Computed values

With Stillinger-Weber (force field), we obtain for ordered Cd0.75Zn0.25Te (P-43m, No. 215) a maximum zone-centre vibrational frequency of the computational cell of 249.3 cm⁻¹.
With MACE-MPA-0 (machine-learned potential), we obtain for O substituting for N (site 2 of 4) in YSc7N8 (P2/m) (1 in 16) a ΔE_sub of -3.42 eV.
Calculations on ordered In2.5Al0.5N2P (Cm, No. 8) with PET-MAD-S 1.6 (machine-learned potential) yield a mean atomic volume of 17.4 Å3/atom.
With PBE, we obtain for a sheet of Sc4Se2Te3S (remark: doubtful: it includes the strain energy of another functional's geometry) an E_form of -1.43 eV/atom.
With CHGNet 0.3.0+D3(BJ) (machine-learned potential), we obtain for SnO (Pmn21) a mean atomic volume of 18.6 Å3/atom. As measured, SnO (P4/nmm) has a volume of 18.13 Å³/atom (296 K, diffraction).
Calculations on W at the Mo position in A15 trimolybdenum silicide (doped with 16.7% tungsten) with r²SCAN yield an average DOS within approximately ±0.4 eV of the Fermi level of 0.435 states/eV per atom.
With HSE06, we obtain for HfThSi2O8(100) (I-4m2, No. 119) (10.3 Å thick film) an electron affinity (EA) of 2.27 eV.
Calculations on BaSrSnTiO6 (Pmm2, No. 25) with PBE (remark: doubtful: the cell and its end members may not have kept one structure) yield a mixing energy relative to Ba2SnTiO6 and Sr2SnTiO6 in the P4mm structure of 3.868 meV atom⁻¹.